Computed values

| Crystal | Space group | System | Functional | Remark | Result | lab value |
|---|---|---|---|---|---|---|
| RuCo2NiSi4 | R-3m, #166 | -3.6% strain along [11-20], no Poisson relaxation | MACE-MPA-0 (machine-learned potential) | - | E_strain 16.23 meV atom⁻¹; uniaxial stress σ (positive in tension) -13.78 GPa | - |
| Hf2Te3S3 | - | sheet, in-plane strain: +1%, biaxial | r²SCAN | - | E_strain 0.600 meV atom⁻¹; average in-plane stress (tensile positive) 0.537 N/m | - |
| SiGe | Pmm2, #25 | (001)-plane biaxial strain: +3% | PET-MAD-S 1.6 (machine-learned potential) | - | volume per atom 22.1 Å3/atom | - |
| Mn2BiSb3O8 | Ama2, #40 | - | PBE+U | - | formation energy -1.82 eV atom⁻¹ | - |
| ScCuS2 | P3m1, #156 | uniaxially strained by -2.4% along [0001] | PBEsol | - | volume per atom 17.4 Å3/atom | unstrained ScCuS2 (P3m1): volume = 18.40 Å³/atom (diffraction) |
| Ga4P3As | Amm2, #38 | - | PBE | - | calculated band-gap energy 1.10 eV | GaP0.75As0.25 (alloy, F-43m): band gap = 2.12 eV (300 K, indirect, single-crystal epitaxial film, optical measurement) |
| MgZnCrO4 | P4_322, #95 | - | PBE+U | - | formation energy -2.23 eV atom⁻¹ | - |
| zinc-blende InAs | F-43m | +0.75% biaxial strain in the (110) plane | GFN1-xTB (tight binding) | - | lowest optical-branch frequency at the BZ center (negative for an imaginary mode) 224.5 1/cm | - |
| CdIn2Se2Te2 | Ama2 | - | r²SCAN | doubtful: it includes the strain energy of another functional's geometry | energy relative to the ordered C2 structure 17.70 meV atom⁻¹ | - |
| Ti2Al3 | R-3m, #166 | - | PBEsol | - | volume per atom 16.3 Å3/atom | - |
| HfVB2 | Pmc2_1, #26 | - | PET-MAD-S 1.6 (machine-learned potential) | - | compression modulus 200 GPa | - |
| GeSi4 | R3m, #160 | - | r2SCAN+rVV10 | - | calculated min. direct gap 1.602 eV | - |
| BiSbTe4 | C2/m, #12 | - | PBEsol | - | mean density of states in a window of roughly ±0.2 eV centred on E_F 0.554 states/eV per atom | - |
| MoTiV2O8 | Cm, #8 | - | PBE | - | magnetic moment 0.31 μB/atom | - |
| cubic Laves phase ZrNi2 | - | - | PET-OMat-S (machine-learned potential) | - | volume per atom 14.0 Å3/atom | volume = 13.84 Å³/atom (diffraction) |
| In2ScAl2N5 | R3m, #160 | - | PET-OMat-S (machine-learned potential) | - | lowest optical-branch frequency at the BZ center (negative for an imaginary mode) 59.21 1/cm | - |